Simulation summary

r²SCAN+U gives CaCrP₄O₁₂ (C2/c) an average volume per atom of 13.2 Å³/atom.

r²SCAN gives TlNi₂Se₂ (I4/mmm) an average volume per atom of 20.2 Å³/atom. In the lab, it shows a volume of 20.28 Å³/atom (diffraction).

r²SCAN gives Mg₄Ir₂InSi (P6̄m2) an average volume per atom of 18.0 Å³/atom.

r²SCAN predicts that Nb5Ru6Al (Immm) has an average volume per atom of 15.4 Å³/atom.

r²SCAN predicts that Nd2W2O9 (P21/c) has an average volume per atom of 12.9 Å³/atom. As measured, it has a volume of 12.76 Å³/atom (290 K, diffraction).

r²SCAN gives Ti₃Co₂Rh (P4/mmm) an average volume per atom of 13.8 Å³/atom.

r²SCAN gives Ce2OSe2 (Ibam) an average volume per atom of 23.7 Å³/atom.

r²SCAN+rVV10 gives EuGdAgTe₃ (P2₁/m) an average volume per atom of 30.8 Å³/atom.

r²SCAN+rVV10 gives RbNaWSe₄ (P2₁/m) an average volume per atom of 30.6 Å³/atom.

r²SCAN gives MnCo2NiN (P4/mmm) an average volume per atom of 10.6 Å³/atom.

r²SCAN predicts that W₃GaAl₃Ge₂ (C2) has an average volume per atom of 15.0 Å³/atom.

r²SCAN predicts that PtU2S4 (Fdd2) has an average volume per atom of 21.4 Å³/atom.

r²SCAN+rVV10 predicts that NaHgAlCl₄ (P2₁/m) has an average volume per atom of 29.0 Å³/atom.

r²SCAN gives Fe5GaP (P4/mmm) an average volume per atom of 12.4 Å³/atom.

r²SCAN gives Eu₂RuRh₄B₄ (Fmmm) an average volume per atom of 13.9 Å³/atom.

r²SCAN predicts that MgCu₄P₃ (P4/mmm) has an average volume per atom of 14.1 Å³/atom.

r²SCAN+rVV10 gives C16H20Br6N6O2Re (P-1) an average volume per atom of 12.0 Å³/atom.

r²SCAN+U predicts that Ba3FeGe5O14 (C2) has an average volume per atom of 14.6 Å³/atom.

r²SCAN gives Ni₃Cu₂Zn₄ (C2/m) an average volume per atom of 11.8 Å³/atom.

r²SCAN+U gives BeNiPdO₄ (Imma) an average volume per atom of 9.3 Å³/atom.

r²SCAN+rVV10 gives TlSrNpBr₆ (P3̄1c) an average volume per atom of 38.4 Å³/atom.

r²SCAN predicts that Sc2Mg3Fe2 (Cmmm) has an average volume per atom of 19.9 Å³/atom.

r²SCAN gives Pd₈AgBi₂ (Immm) an average volume per atom of 17.4 Å³/atom.

r²SCAN+rVV10 predicts that C₃H₅N₅O (P2₁/c) has an average volume per atom of 9.0 Å³/atom. As measured, C3H5N5O (P21/c) has a volume of 9.49 Å³/atom (diffraction).